Calculations on the tetragonal ordered InP0.2As0.8 (100) surface (I-4m2) (8.7 Å thick) with r2SCAN meta-GGA yield an E_vac − E_CBM of 4.07 eV.
With DFT (PBE), we obtain for a (110)-oriented surface of zircon (ZrSiO4) (9.4 Å thick) an E_vac − E_CBM of 3.60 eV.
With DFT (PBEsol), we obtain for the (001) surface of rock-salt CaSe (Fm-3m) (11.8 Å film) an E_vac − E_CBM of 2.76 eV. Measurements on CaSe (Fm-3m) find an electron affinity of 2.32 eV (temperature dependence of conductivity and thermionic emission).
With DFT-LDA, we obtain for a (100) film of GeTe (about 12 Å thick) an E_vac − E_CBM of 3.99 eV.